First-principles data

Within PET-OMat-S (machine-learned potential), CuNiF4 (Cmmm) is found to have a lowest optical phonon at the zone centre (negative if imaginary) of -205.7 cm⁻¹.
ordered YTa0.5Nb0.5O4 (C2) (+1.5% uniaxial deformation along [010]) was studied in PW91, where its energy relative to the unstrained cell equals 1.536 meV/atom and its uniaxial stress, positive in tension equals 2.534 GPa.
TiSi2C3 (P3m1) (biaxially strained by -4.5% in the (0001) plane) was studied in PET-OMat-S (machine-learned potential), where its volume equals 11 Å³ per atom.
ordered Cd0.5Zn0.5Te (P-4m2) (biaxially strained by -1.2% in the (110) plane) was studied in PBE+D3(BJ), where its hole mass (harmonic mean over directions) equals 0.166 m_e, its energy relative to the unstrained cell equals 1.435 meV/atom and its mean in-plane stress, positive in tension equals -0.601 GPa.
Within PBEsol, YScGa2N4 (R-3m) is found to have a volume of 11 Å³ per atom.
Within PBE, Ta3NbRu4 (I4/mmm) is found to have a lattice constant a of 4.332 Å, a lattice constant c of 13.68 Å, a density of 13.45 g/cm³, a mean distance to the nearest neighbour of 2.726 Å, a shortest distance from Ru to its first shell of neighbours of 2.693 Å and a longest distance from Ru to its first shell of neighbours of 3.209 Å.
ordered In0.25Al0.75P (R3m) was studied in GFN1-xTB (tight binding), where its volume equals 23 Å³ per atom.
10H-SiC (P3m1) (biaxially strained by +1.2% in the (0001) plane) was studied in PBEsol, where its lattice constant a equals 3.116 Å, its lattice constant c equals 25.12 Å, its density equals 3.153 g/cm³, its mean distance to the nearest neighbour equals 1.893 Å, its shortest distance from C to its first shell of neighbours equals 1.891 Å and its longest distance from C to its first shell of neighbours equals 1.904 Å. When unstrained SiC (10H, P3m1) is measured, a = 3.08, c = 25.18 Å. When unstrained SiC (hexagonal, P63mc) is measured, the density is 3.2 g/cm³ (300 K).
Within PBE, tetragonal MoO2 is found to have a density of 6.389 g/cm³, a mean distance to the nearest neighbour of 1.972 Å, a lattice constant a of 4.940 Å, a lattice constant c of 2.725 Å and a mean distance from the Mo site to its 6 nearest neighbours of 2.019 Å. In the lab, it shows a = 4.847, c = 2.814 Å (diffraction). In the lab, MoO2 (P21/c) shows a density of 6.47 g/cm³ (given as specific gravity).
Within r²SCAN+D3(BJ), InS (P6_3/mmc) is found to have a lowest optical phonon at the zone centre (negative if imaginary) of 21.84 cm⁻¹.
Within LDA, ReTe2 (P-3m1) is found to have a density of states within about 0.2 eV of the Fermi level of 0.881 states/eV per atom, a mean Fermi velocity of 2.649 10⁵ m/s, a spin polarisation near the Fermi level of 45.62 % and a largest spin moment on one atom of 0.825 μB.
CuInSe2 (P-4m2) was studied in PBEsol, where its lattice constant a equals 4.102 Å, its lattice constant c equals 5.740 Å, its density equals 5.783 g/cm³, its mean distance to the nearest neighbour equals 2.453 Å, its shortest distance from In to its first shell of neighbours equals 2.617 Å and its longest distance from In to its first shell of neighbours equals 2.617 Å. Experimentally, CuInSe2 (chalcopyrite, I-42d) has a density of 5.77 g/cm³.
Within PBE, ordered Mg0.5Hg0.5S (P-4m2) (biaxially strained by -1.2% in the (001) plane) is found to have an energy relative to the unstrained cell of 1.228 meV/atom and a mean in-plane stress, positive in tension of -0.589 GPa.
Ge2Sb2S2Te3 (Cm) was studied in r2SCAN, where its energy of formation equals -0.1 eV per atom.
PbS (P63mc) was studied in LDA, where its elastic constant C11 equals 62.74 GPa, its elastic constant C12 equals 67.62 GPa, its elastic constant C13 equals 15.23 GPa, its elastic constant C33 equals 126.0 GPa and its elastic constant C44 equals 15.13 GPa.
K2AgSbI6 (Fm-3m) (at 2 GPa) was studied in PBE, where its lattice constant a equals 11.69 Å, its density equals 4.451 g/cm³, its mean distance to the nearest neighbour equals 3.141 Å and its mean distance from the Sb site to its 6 nearest neighbours equals 2.959 Å.